| compound | symmetry | system | method | remark | result | experiment |
|---|---|---|---|---|---|---|
| cubic K2TeBr6 | Fm-3m | - | DFT (PBEsol) | - | volume 33 A^3/atom | volume = 34.47 Å³/atom (diffraction) |
| BaSrZrSnO6 | F-43m | uniaxial strain ∥ [001]: -1.5% | PET-OMat-S (machine-learned potential) | - | volume 14 A^3/atom | - |
| cubic CoGe | - | - | DFT (PBE) | - | volume 12 A^3/atom | - |
| ThPb | Pm-3m | - | DFT (r2SCAN) | doubtful | mean Fermi speed 3.328 10⁵ m/s | - |
| CoNi3GeSi | P3m1 | - | PET-OMat-S (machine-learned potential) | - | volume 11 A^3/atom | - |
| Sc2Ge2Te5 | P-3m1 | +2.4% biaxial strain parallel to (0001) | rev-vdW-DF2 | - | strain energy 7.923 meV/atom; mean biaxial stress (tension positive) 1.832 GPa | - |
| Sr2SO | P4/mmm | - | DFT (PBEsol) | - | volume 22 A^3/atom | - |
| GeSSe | P3m1 | - | r²SCAN+D3(BJ) | - | me* 0.35 m_e | - |